{"compound": "epsilon-InSe", "system": "uniaxial strain ∥ [0001]: -3%", "method": "HSE06+D3", "computed band gap [eV]": 0.97, "measured": "unstrained InSe (P-6m2): band gap = 1.31 eV (4 K, near-band-edge photoluminescence peak)"}
{"compound": "SrBaSi", "space_group": "P42/mmc", "method": "DFT (LDA)", "computed band gap [eV]": 0.00}
{"compound": "TiO2-II", "space_group": "Pbcn, no. 60", "system": "uniaxial strain ∥ [010]: -1.2%", "method": "mBEEF", "computed band gap [eV]": 3.09, "measured": "TiO2 (Pbcn): band gap = 3.18 eV (powder, nanostructure, valence-loss EELS and UV-VIS diffuse reflectance)"}
{"compound": "tetragonal In4Co", "space_group": "I4/mmm, no. 139", "method": "LDA (VWN)", "computed band gap [eV]": 0.00}
{"compound": "tetragonal YLuVAsO8", "space_group": "I-4m2, no. 119", "method": "DD-RSH-CAM", "computed band gap [eV]": 6.92}
{"compound": "MgScZr", "space_group": "P4/nmm", "method": "DFT-HSE06", "computed band gap [eV]": 0.00}
{"compound": "cubic TiNbMoCu", "space_group": "F-43m, no. 216", "system": "+1% equibiaxial strain in (001), other strain components zero", "method": "HSEsol", "computed band gap [eV]": 0.00}
{"compound": "orthorhombic Al3BP3As", "space_group": "Pmm2, no. 25", "system": "+0.75% (001) biaxial strain", "method": "DFT-r2SCAN", "computed band gap [eV]": 1.09}